dhcp Pd (10-10) surface, 9.5 Å slab by PBE -> work function φ 5.17 eV [observed: Pd (Fm-3m): work function = 5.12 eV (given as chemical potential of solid metal)]
HfSnS2Se2, sheet by WC (remark: doubtful) -> work function φ 6.06 eV
ramsdellite MnO2 (100) surface, 18.1 Å slab by LDA (remark: not the ground state) -> work function φ 6.83 eV [observed: MnO2 (β, P42/mnm): work function = 5.38 eV (pyrolytic, n-type, high vacuum after heat treatment)]
SnMoS4 (Pmmn), freestanding sheet, thickness of 2 layers by PBE+D3(BJ) -> work function φ 5.89 eV
InTe (10-10) surface (P6_3/mmc), 15.0 Å slab by LDA -> work function φ 4.84 eV
LuIn3 (111) surface (Pm-3m), 7.8 Å slab by revPBE+D3(BJ) -> work function φ 3.82 eV
NbS (11-20) surface (P-6m2), 9.8 Å slab by WC -> work function φ 4.16 eV
AgCuAl2 (110) surface (P4mm), 4.0 Å slab by r2SCAN -> work function φ 4.28 eV
HfVS4 (P2/m), freestanding sheet, 1L by LDA -> work function φ 5.97 eV
beta-SbO2 (C2/c), (110) surface, 7.9 Å film by PBEsol+D3(BJ) -> work function φ 6.33 eV
ZnIn2 (101) surface (I4/mcm), 8.4 Å slab by PBEsol -> work function φ 4.05 eV
ZrRuN2 (R-3m), (11-20) surface, 5.0 Å film by PBE -> work function φ 4.04 eV
Fe2CoNi (Pmmm), (110) surface, 8.1 Å film by PBEsol -> work function φ 5.02 eV
MoCr2Ge6 (001) surface (C222), 20.0 Å slab by r2SCAN (remark: doubtful) -> work function φ 4.50 eV
PtGe2 (010) surface (Pnnm), 15.5 Å slab by PBEsol -> work function φ 4.62 eV
B2 NiAl (110) surface, 12.1 Å slab by PBE -> work function φ 4.77 eV [observed: work function = 4.81 eV (CsCl structure (B2), (110) face, photoemission low-energy cutoff)]